Computed values

Measurements on Ni3Fe (Pm-3m) find a volume of 11.14 Å³/atom (diffraction). Ni3Fe [Pmmn] was studied in PBEsol, where its volume equals 10.6 Å³/atom.

Within PBE+D3(BJ), substitutional phosphorus (P_{Se}) in Se [P3_121, No. 152] (1 in 27) is found to have a substitution energy of 0.48 eV.

Hg3Zn3Se5Te [P3m1] was studied in SevenNet-l3i5 (machine-learned potential), where its shear modulus (Hill average) equals 12.57 GPa, its Young's modulus (Hill average) equals 34.44 GPa, its elastic constant C11 equals 59.35 GPa, its elastic constant C12 equals 35.10 GPa, its elastic constant C13 equals 31.83 GPa and its elastic constant C33 equals 85.61 GPa.

WMoSi4 [P-1, No. 2] was studied in PBEsol, where its density of states within about 0.4 eV of the Fermi level equals 0.132 states/eV per atom.

Measurements on Nb2O5 (U3O8 type) find a band gap of 3.3 eV. Within HSE06@PBE, B-Nb2O5 [C2/c, No. 15] is found to have a calculated widest gap near the Fermi level of 4.444 eV and a calculated gap between filled and empty levels of 4.444 eV.

Within PBEsol, antimony incorporated on the sulfur sublattice (Sb_{S}) (site 6 of 6) in MgZn7S6Se2 [P3m1, No. 156] (5.56% Sb) (remark: doubtful: the moment doesn't fit the electron count, so bands are partly filled on this k-mesh) is found to have a calculated widest gap near the Fermi level of 1.162 eV and a calculated gap between filled and empty levels of 0.000 eV.

Within r²SCAN, C14 ScOs2 (10-10) (13.4 Å film) is found to have a surface energy of 2.65 J/m2.

Within RPBE, Al4AsP3 [P-43m, No. 215] is found to have an electron effective mass of 0.31 m_e.